| Compound | Space group | Case | measured | Method | Result |
|---|---|---|---|---|---|
| CaSb$_2$TiO$_6$ | #146 | - | - | DFT-PBEsol | lowest optical phonon at the zone centre (negative if imaginary) 72.77 cm⁻¹; mean electronic relative permittivity 5.412; long-wavelength refractive index (mean over directions) 2.326; birefringence (extraordinary less ordinary index) -0.206 |
| ZnHgSe2 | P3m1 | - | - | DFT-PBEsol | lowest optical phonon at the zone centre (negative if imaginary) 19.14 cm⁻¹ |
| GaGe$_2$Bi | #122 | in the GaGe$_2$Sb lattice | - | DFT-r2SCAN | density of states within about 0.2 eV of the Fermi level 0.053 states/eV per atom |
| ordered Sc$_{0.6}$In$_{0.4}$N | #12 | - | - | DFT-PBEsol | elastic Debye temperature 644.4 K |
| CaAg3Ge | P4mm | - | - | DFT-PBEsol | resistivity times mean free path, ρλ (in the basal plane) 13.17 10⁻¹⁶ Ω m²; resistivity times mean free path, ρλ (along c) 15.23 10⁻¹⁶ Ω m²; Poisson's ratio (Hill average) 0.365; longitudinal speed of sound in a polycrystal 3.719 km/s; transverse speed of sound in a polycrystal 1.716 km/s; elastic Debye temperature 210.6 K |
| FeNi5 | P4/mmm | - | - | WC | theoretical band gap 0.0 eV |
| Na$_2$LaScSeS$_3$ | #6 | -1% biaxial strain parallel to (010) | - | DFT-PBEsol | lowest optical phonon at the zone centre (negative if imaginary) 67.32 cm⁻¹; mean electronic relative permittivity 6.120; long-wavelength refractive index (mean over directions) 2.474 |
| beta-bismuth arsenate | - | -1.5% biaxial strain parallel to (110) | unstrained BiAsO4 (I41/a): volume = 12.58 Å³/atom (diffraction) | DFT-r2SCAN | volume 12 Å³ per atom |
| Hf$_3$Si$_3$N$_8$ | #166 | - | - | DFT-r2SCAN | energy of formation -1.2 eV per atom |
| B2 RhIn | - | +1.6% (110) biaxial strain, out-of-plane dimension fixed | - | PET-OMat-S (machine-learned potential) | lowest optical phonon at the zone centre (negative if imaginary) 141.7 cm⁻¹ |
| SrLi$_2$S$_2$ | #164 | - | - | rev-vdW-DF2 | energy of formation -1.8 eV per atom |
| Heusler HfCo$_2$Sn | - | - | volume = 15.03 Å³/atom (diffraction) | HISS | volume 15 Å³ per atom |
| ordered Cu$_2$Sn$_{0.5}$Si$_{0.5}$S$_3$ | #8 | - | - | DFT-r2SCAN | highest zone-centre vibration of the computed cell 523.2 cm⁻¹; energy of mixing from Cu2SiS3 and Cu2SnS3 in the Cmc21 structure 6.590 meV/atom |
| AgAsO3 | C2/m | - | AgAsO3 (Pca21): volume = 13.57 Å³/atom (diffraction) | PET-OMAD-S (machine-learned potential) | volume 12 Å³ per atom |
| half-Heusler sodium zinc antimonide | - | - | - | PET-OMat-S (machine-learned potential) | longitudinal speed of sound in a polycrystal 3.787 km/s; transverse speed of sound in a polycrystal 2.207 km/s; elastic Debye temperature 252.2 K |
| TiCu$_2$ | #191 | - | - | DFT-r2SCAN | resistivity at 300 K 23 μΩ cm |